With r²SCAN+rVV10, we obtain for Al2Cu2Si5Se10 in No. 5 a net moment of 0.0 μB/atom.

Calculations on the (001) facet of ThBi24Pb3Te12Se12S4 in No. 8 with RPBE yield an adsorption energy of H by RPBE of 0.66 eV.

With DFT (r2SCAN), we obtain for Y2LaSbN in No. 63 a shear modulus of 47.1 GPa and a Young's modulus of 118 GPa.

With r²SCAN+U, we obtain for Mo2Rb3O8 in No. 15 a bulk modulus of 20 GPa.

Calculations on Al5LiSb5I in No. 31 with r²SCAN+rVV10 yield a volume of 30 Å³/atom.

Calculations on Nb5Ge2Sb in No. 140 with DFT (r2SCAN) yield an energy of formation of -0.5 eV/atom.

Calculations on Al5CuTe8 in No. 5 with r²SCAN+rVV10 yield an energy of formation of -0.5 eV/atom.

Calculations on Ca3RuO in Pm-3m with DFT (r2SCAN) yield a bulk modulus of 60 GPa.

Calculations on CoHf26 in No. 197 with DFT (r2SCAN) yield a net moment of 0.0 μB/atom.

Calculations on the (001) facet of Pd3Ni18Ta7 in No. 11 (nonmagnetic calculation) with DFT (r2SCAN) yield a surface energy of 1.7 J/m2.

With DFT (r2SCAN), we obtain for an interstitial helium atom (He_i) in Pt12ZrY3 in No. 123 (remark: in a cell of 32 atoms) a binding energy of one added He atom of -3.78 eV and a volume that one added He atom takes up of 8.4 Å³.

With r²SCAN+rVV10, we obtain for Bi2PtPd2Sb in No. 194 an energy of formation of -0.3 eV/atom.

With hybrid DFT (HSE06), we obtain for TaPaRb2O6 in No. 225 a calculated band gap of 4.8 eV.

With DFT (r2SCAN), we obtain for AlRu2Si2 in No. 123 a bulk modulus of 206 GPa.

With DFT (r2SCAN), we obtain for BeNi4Ta in No. 139 a net moment of 0.0 μB/atom.

Calculations on PbCa14Ge17O48 in No. 1 with DFT (r2SCAN) yield a calculated least direct gap of 1.94 eV.

Calculations on CaFe2Pt in Cmcm with DFT (r2SCAN) yield a net moment of 0.0 μB/atom.

Calculations on BeMgTe2 in No. 122 with r²SCAN+rVV10 yield a density of 4.37 g/cm³, an energy above competing phases of 38 meV/atom and a cohesive energy of 3.38 eV/atom.

Calculations on Cu3VO4 in I-42m with PBE0 yield an energy of formation of -1.3 eV/atom.

Calculations on 2H-WSeS in P63mc with hybrid DFT (HSE06) yield a calculated band gap of 1.7 eV. In experiments on WSeS (P3m1), the optical gap is 1.84 eV (film, 1 layer, photoluminescence band centre).

With r²SCAN+rVV10, we obtain for InSnS2Cl in Pnma an energy of formation of -0.8 eV/atom.

With DFT (r2SCAN), we obtain for IrOs3Er2 in No. 194 a volume of 18 Å³/atom.

Calculations on Ti3Hf2GaBiPbO16 in No. 2 with r²SCAN+rVV10 yield a volume of 11 Å³/atom.

Calculations on the (10-10) surface of 2H-BaNiO3 in P63/mmc (no spin) with r²SCAN+rVV10 yield an ionization energy of 3.9 eV.